Computed values

Calculations on Ta₂V₃Cr intermetallic in R-3m, #166 with HSE06 (remark: without LO-TO splitting) yield a highest-frequency Γ mode without LO–TO splitting of 391 cm-1.
Calculations on WV3Si3Ge in Pm with GGA-PBEsol (remark: without LO-TO splitting) yield a highest-frequency Γ mode without LO–TO splitting of 436 cm-1.
Calculations on La₂ZnAl₃ intermetallic in R-3m, #166 (on the lattice of Sc2ZnAl3) with r²SCAN (remark: without LO-TO splitting) yield a highest-frequency Γ mode without LO–TO splitting of 451 cm-1.
Calculations on In3Al2P3As2 in Imm2 (on the lattice of In3Ga2P3As2) with r²SCAN (remark: without LO-TO splitting) yield a highest-frequency Γ mode without LO–TO splitting of 416 cm-1.
With GGA-PBEsol, we obtain for Ba₃SSe₂ in P-3m1, #164 (remark: without LO-TO splitting) a highest-frequency Γ mode without LO–TO splitting of 204 cm-1.
Calculations on Ga₄HgP₄Se in R3m, #160 with GGA-PBEsol (remark: without LO-TO splitting) yield a highest-frequency Γ mode without LO–TO splitting of 369 cm-1.
Calculations on Ge₂BiInTe₅ in Cm, #8 with GGA-PBEsol (remark: doubtful: differences from other cells or methods may come from unequal k-meshes, smearings or other settings; without LO-TO splitting) yield a highest-frequency Γ mode without LO–TO splitting of 157 cm-1.
With PET-MAD-S 1.6 (machine-learned potential), we obtain for KIF2 in P63/mmc (remark: without LO-TO splitting) a highest-frequency Γ mode without LO–TO splitting of 483 cm-1.
Calculations on rubidium lithium arsenide (RbLi₂As) in Fm-3m, #225 with GGA-PBEsol (remark: without LO-TO splitting) yield a highest-frequency Γ mode without LO–TO splitting of 243 cm-1.
Calculations on NaK₃Cs₂H₄Cl₂ in C2, #5 with r²SCAN (remark: without LO-TO splitting) yield a highest-frequency Γ mode without LO–TO splitting of 934 cm-1.
Calculations on rubidium lithium tin oxide (Rb₂Li₂SnO₄) in C2/m, #12 with GGA-PBEsol (remark: without LO-TO splitting) yield a highest-frequency Γ mode without LO–TO splitting of 636 cm-1.
With r²SCAN, we obtain for Al2Tl2SSe3 in P3m1 (-3% biaxial strain in the (0001) plane) (remark: without LO-TO splitting) a highest-frequency Γ mode without LO–TO splitting of 416 cm-1.
Calculations on CaLiYIn intermetallic in F-43m, #216 with r²SCAN (remark: without LO-TO splitting) yield a highest-frequency Γ mode without LO–TO splitting of 269 cm-1.
With GGA-PBEsol, we obtain for scandium bismuth selenide (ScBiSe₃) in P2₁/m, #11 (remark: without LO-TO splitting) a highest-frequency Γ mode without LO–TO splitting of 270 cm-1.
With GGA-PBEsol, we obtain for Zr2InN in P63/mmc (-1% biaxial strain in the (11-20) plane) (remark: without LO-TO splitting) a highest-frequency Γ mode without LO–TO splitting of 544 cm-1.
Calculations on dimagnesium silicate in P-3m1, #164 (+2.4% uniaxial strain along [1-100]) with r²SCAN+D3(BJ) (remark: without LO-TO splitting) yield a highest-frequency Γ mode without LO–TO splitting of 989 cm-1. Measurements on unstrained Mg2SiO4 (spinel, Fd-3m) find a highest zone-centre phonon of 837 cm⁻¹ (powder, micro-Raman).